First-principles data

## RuIrGeSi (space group P4mm)
GGA-PBEsol results
volume: 13 Å³/atom

## monoclinic TaRuCoPt (space group P2/m)
r²SCAN+rVV10 results
volume: 14 Å³/atom

## tetragonal ordered MgSi0.5Ge0.5As2 (space group I-4)
r²SCAN+rVV10 results
volume: 24 Å³/atom

## rhombohedral ordered Mg0.8Zn0.2Se0.4Te0.6 (space group R3m)
r²SCAN results
volume: 30 Å³/atom

## tetragonal BeMgZn2S4 (space group P-42m)
r²SCAN+D4 results
volume: 19 Å³/atom

## monoclinic In5Ge (space group P2/m)
r²SCAN+D3(BJ) results
volume: 25 Å³/atom

## RbK3N4F2 (space group Cm)
HSE results
volume: 20 Å³/atom

## monoclinic ordered Al0.75In0.25P0.25As0.25Sb0.5 (space group Cm)
HSE results
volume: 27 Å³/atom

## Nb2WB6 (space group R-3m)
r²SCAN results
volume: 9 Å³/atom

## BeGaB (space group F-43m)
HISS results
volume: 10 Å³/atom

## monoclinic Mg3Zn2CdCl6 (space group C2/m)
PET-OMat-S (machine-learned potential) results
volume: 30 Å³/atom

## tetragonal Ta2CoRu5 (space group I4/mmm)
DFT-LDA results
volume: 14 Å³/atom

## tetragonal NbRh2Al3 (space group P4/mmm), +2% biaxial strain in the (001) plane
r²SCAN+rVV10 results
volume: 15 Å³/atom

## tetragonal YMn2GeSi (space group I4mm)
SevenNet-0 (machine-learned potential) results
volume: 16 Å³/atom

## rhombohedral niobium metal (space group R-3m)
vdW-DF3-opt1 results
volume: 18 Å³/atom
measured: Nb (Im-3m): volume = 18.56 Å³/atom (diffraction)

## cubic Zr3Ga (space group Pm-3n)
MS-B86bl results
volume: 21 Å³/atom

## monoclinic AlZn (space group Cm)
r²SCAN results
volume: 15 Å³/atom

## tetragonal ordered Cd0.5Zn0.5SiSb2 (space group I-4)
DFT-LDA results
volume: 28 Å³/atom

## Re6AlGe (space group Pm-3)
HSE results
volume: 14 Å³/atom

## V2CN (space group Amm2)
PET-OMat-S (machine-learned potential) results
volume: 10 Å³/atom

## tetragonal LuPd2Ag (space group P4/mmm)
HSE results
volume: 18 Å³/atom

## IrPdSi (space group F-43m)
DFT-LDA results
volume: 15 Å³/atom

## rock-salt MgSe (space group Fm-3m)
SCAN results
volume: 20 Å³/atom

## trigonal ordered AlAs0.25Sb0.75 (space group P3m1)
DFT-LDA results
volume: 27 Å³/atom